Ag2BaTe2 (No. 62) by r2SCAN+rVV10 (remark: without LO-TO splitting) → highest zone-center phonon frequency 149 cm⁻¹
RbCa(NH2)3 (C2/c) by DFT (r2SCAN) (remark: has imaginary modes; without LO-TO splitting) → highest zone-center phonon frequency 3493 cm⁻¹
InVTe2O8 (P21/c) by r2SCAN+rVV10 (remark: without LO-TO splitting) → highest zone-center phonon frequency 966 cm⁻¹
RhSrF5 (No. 15) by DFT (r2SCAN) (remark: has imaginary modes; without LO-TO splitting) → highest zone-center phonon frequency 588 cm⁻¹
Ta7Li3O19 (No. 176) by DFT (r2SCAN) (remark: has imaginary modes; without LO-TO splitting) → highest zone-center phonon frequency 999 cm⁻¹
ZnNiGaO4 (C2/c) by r2SCAN+U (remark: without LO-TO splitting) → highest zone-center phonon frequency 691 cm⁻¹
Ba2CoO4 (P21/c) by r2SCAN+U (remark: without LO-TO splitting) → highest zone-center phonon frequency 713 cm⁻¹
half-Heusler CoNbGe by DFT (r2SCAN) (remark: without LO-TO splitting) → highest zone-center phonon frequency 279 cm⁻¹
MgCa2SbAs (No. 36) by r2SCAN+rVV10 (remark: without LO-TO splitting) → highest zone-center phonon frequency 285 cm⁻¹
cubic double perovskite BiKRb2F6 by DFT (r2SCAN) (remark: has imaginary modes; without LO-TO splitting) → highest zone-center phonon frequency 483 cm⁻¹
MFM-300(V(III)) (C16H8O10V2) by r2SCAN+rVV10 (remark: without LO-TO splitting) → highest zone-center phonon frequency 3788 cm⁻¹
NbLaBa2O6 (No. 12) by DFT (r2SCAN) (remark: without LO-TO splitting) → highest zone-center phonon frequency 763 cm⁻¹
Cu2O2F (No. 15) by DFT (r2SCAN) (remark: has imaginary modes; without LO-TO splitting) → highest zone-center phonon frequency 707 cm⁻¹
MgF2 (Pbcn) by DFT (r2SCAN) (remark: without LO-TO splitting) → highest zone-center phonon frequency 525 cm⁻¹ [experiment: MgF2 (P42/mnm): highest zone-centre phonon = 515 cm⁻¹ (polarized Raman scattering at room temperature)]
Mg3Te2Se (No. 9) by r2SCAN+rVV10 (remark: without LO-TO splitting) → highest zone-center phonon frequency 293 cm⁻¹
Al9Fe2 (No. 14) by DFT (r2SCAN) (remark: without LO-TO splitting) → highest zone-center phonon frequency 451 cm⁻¹